Formula  Space group  Functional  Formation energy [eV per atom]  lab value
Gd2CrSiO8  I-4  r²SCAN  -2.98  -
tetragonal tricalcium silicate  P4/ncc  r²SCAN  -3.29  Ca3SiO5 (phase not stated): formation enthalpy = -2881 kJ/mol (298 K)
monoclinic Pb₂AcBr₂F₅  C2/m  r2SCAN+rVV10  -2.94  -
trigonal Cu₂B₂O₃I₂  P321  r²SCAN  -1.46  -
monoclinic Mg₂Cd₅Sb₂Te₄  C2/c  r2SCAN+rVV10  -0.48  -
tetragonal Si₃C₅  I-42m  r²SCAN  0.10  -
trigonal V₂Re  P-3m1  r²SCAN  -0.38  -
BP  P42/mnm  r²SCAN  -0.33  BP (F-43m): formation enthalpy = -115 kJ/mol (give or take 0.024, from β-rhombohedral boron and white phosphorus, at 298 K, by fluorine combustion calorimetry)
tetragonal Pt₂Ti₉N₈  I4/mmm  r²SCAN  -1.71  -
monoclinic NaLa₂Sb₃SeI  C2/m  r2SCAN+rVV10  -1.38  -
LiTlBaMgMoO4(PO4)2  P-3  r2SCAN+rVV10  -2.42  -
monoclinic Pd₃Au₇  Cm  r²SCAN  -0.07  -